DFT results

Crystal & Symmetry & Theory & d ln M/d ln V & Bulk modulus under hydrostatic loading [GPa] & observed \\
\hline
TiV$_{3}$Ru$_{4}$ & Pmmm & r2SCAN & 4.11 & 243 & - \\
Ti$_{5}$CoSb$_{2}$ & I4/mcm & r2SCAN & 3.58 & 117 & - \\
Mg2MnTi2S6 & C2/m & r2SCAN & 0.34 & 72.3 & - \\
Zr$_{2}$TiInN & P4/mmm & r2SCAN & 1.25 & 149 & - \\
Fe$_{6}$CoIr & P4/mmm & r2SCAN & 0.41 & 210 & - \\
La$_{5}$Pt$_{2}$ & C2/c & r2SCAN & 16.6 & 36.6 & - \\
CuCr4S8 & F-43m & r2SCAN & 0.72 & 69.7 & - \\
CrRuZn & I4mm & r2SCAN & 1.32 & 168 & - \\
FeNi$_{5}$Al$_{2}$ & Pbam & r2SCAN & 0.56 & 193 & - \\
CrV$_{2}$Te$_{3}$Se & Cm & r2SCAN & 0.32 & 60.5 & - \\
RhPtAl & Pnma & r2SCAN & 3.27 & 225 & - \\
LaYInSn & Amm2 & r2SCAN & -0.47 & 59.6 & - \\
Sc$_{4}$FeRh$_{5}$ & P4/mmm & r2SCAN & 0.53 & 157 & - \\
Ti$_{2}$NiPd & Pm & r2SCAN & 0.26 & 161 & - \\
Ba$_{2}$MnS$_{4}$ & I4/mmm & r2SCAN+rVV10 & 0.76 & 53.9 & - \\
Ba$_{3}$SrIr & Cc & r2SCAN+rVV10 & -1.00 & 11.2 & - \\
Nb$_{2}$CrB$_{2}$ & P4/mbm & r2SCAN & 15.1 & 266 & - \\
MnAuS$_{2}$ & R$\bar{3}$m & r2SCAN & 0.55 & 58.6 & - \\
TiV$_{2}$N & P4/nmm & r2SCAN & 6.58 & 196 & - \\
MnAg$_{2}$Zn$_{4}$ & Cmmm & r2SCAN & 0.75 & 91.8 & - \\
Ti$_{4}$SnC$_{2}$ & R$\bar{3}$m & r2SCAN & 5.72 & 142 & - \\
Ti$_{4}$SnS$_{8}$ & R$\bar{3}$m & r2SCAN & 13.4 & 37.9 & - \\
EuB3O6 & C2/c & r2SCAN & 0.25 & 69.4 & - \\
Co & Fm$\bar{3}$m & r2SCAN & 0.45 & 209 & bulk modulus 182 GPa (300 K) \\
Sr5Ge2Sb & I4/mcm & r2SCAN & -0.07 & 34.2 & - \\
Ti$_{6}$CoAl$_{2}$ & P$\bar{6}$2m & r2SCAN & 4.39 & 123 & - \\
Ba$_{6}$In$_{2}$O & P2$_{1}$/c & r2SCAN & 0.16 & 17.4 & - \\
La$_{3}$Fe$_{2}$Ge$_{7}$ & Cmmm & r2SCAN & 1.34 & 82.0 & - \\
V$_{6}$Ge$_{2}$B & P$\bar{6}$2m & r2SCAN & 37.2 & 167 & - \\
CrCoRu & P2$_{1}$/m & r2SCAN & 2.59 & 166 & - \\
Hf$_{2}$MnSi$_{2}$ & C2/m & r2SCAN & 2.43 & 138 & - \\
Co$_{2}$FeGa & P4/mmm & r2SCAN & 0.54 & 184 & - \\